crystal & symmetry & system & functional & remark & result & experimental value \\
\hline
cubic Ca4LiB3N6 & #229 & - & r2SCAN0 & - & calculated band gap 4.37 eV & - \\
tetragonal Al4NPAs2 & #111 & - & r2SCAN+D3(BJ) & - & calculated band gap 0.31 eV & - \\
rhombohedral ZrTeHCl & #160 & - & r2SCAN+D3(BJ) & - & calculated E_g^dir 2.079 eV & - \\
L10 VIr & P4/mmm & - & PBEsol & without LO-TO splitting & highest optical phonon frequency at Γ 247 cm^-1 & - \\
trigonal ZrSiC2 & #156 & external pressure of 10 GPa & DSH & - & calculated band gap 1.27 eV & - \\
monoclinic GaCu2Pt2Ni & #10 & - & PBEsol & - & calculated band gap 0.00 eV & - \\
trigonal Hf3S2Se2Te2 & #156 & -2.25% (0001) biaxial strain, out-of-plane dimension fixed & r2SCAN & - & mean density of states in a window of roughly ±0.2 eV centred on E_F 0.203 states/eV per atom & - \\
orthorhombic Ru2Ti2CN & #44 & - & LDA & doubtful: it includes the strain energy of another functional's geometry & ΔE_f -0.60 eV per atom & - \\
Rb4HCl3 & Cmmm & at 4 GPa & HSE06 & - & calculated E_g^dir 5.428 eV & - \\
hexagonal CdS & - & +2% axial strain in the [0001] direction & MACE-MPA-0 (machine-learned potential) & - & cell volume per atom 26.5 A^3/atom & unstrained CdS (P63mc): volume = 25.12 Å³/atom (diffraction) \\
GeO2 & I41/amd & - & PET-OMAD-S (machine-learned potential) & without LO-TO splitting & highest optical phonon frequency at Γ 790 cm^-1 & GeO2 (rutile, P42/mnm): highest zone-centre phonon = 870 cm⁻¹ (B2g Raman) \\
monoclinic SnAs & #12 & - & PBEsol+D3(BJ) & doubtful: it includes the strain energy of another functional's geometry & ΔE_f -0.02 eV per atom & - \\